Simulation summary

rhombohedral Lu2In2GaN5 [#166]
functional: DFT-HSE06
calculated minimum vertical band gap: 2.388 eV

tetragonal Mn3Ge [#139], (100) plane strained biaxially by +0.5%
functional: DFT-PBEsol
remark: not the ground state
cell length c: 6.881 Å
ρ: 8.531 g/cc
average nearest-neighbor distance: 2.505 Å
smallest first-neighbour distance of manganese: 2.505 Å
maximum first-shell Mn–neighbour separation r_max: 2.592 Å
relative change in the (100) interplanar spacing: -0.622 %
measured: unstrained Mn3Ge (tetragonal D0_22 Heusler, I4/mmm): a = 3.816, c = 7.261 Å

Hg2Zn2SeTe3 [P-4m2]
functional: DFT-HSE06
calculated band gap: 0.64 eV

HfCu2 [P6/mmm], +2.25% biaxial strain in the (0001) plane
functional: SG4
remark: doubtful
E_strain: 10.16 meV per atom

monoclinic ordered Ba0.25Sr0.5Ca0.25S [#10]
functional: r2SCAN+D3(BJ)-ATM
volume: 27.6 Å³ per atom

monoclinic HfTa2VC2 [#6]
functional: PET-OMAD-S (machine-learned potential)
volume: 13.4 Å³ per atom

Rb3TlCl4 [I4/mmm], +1.5% biaxial strain in the (100) plane
functional: DFT-r2SCAN
E_strain: 2.162 meV per atom
average in-plane normal stress (+ tensile, − compressive): 0.625 GPa

monoclinic Bi3SbSe2Te4 [#6]
functional: rVV10
volume: 33.6 Å³ per atom